{"compound": "MgSiN2", "space_group": "R-3m", "system": "(11-20) surface, 5.7 Å film", "experiment": "bulk MgSiN2 (wurtzite-type superstructure, orthorhombic, Pna21): band gap 5.6 eV (powder, X-ray absorption and emission spectroscopy)", "method": "r2SCAN+rVV10", "theoretical E_gap [eV]": 2.68}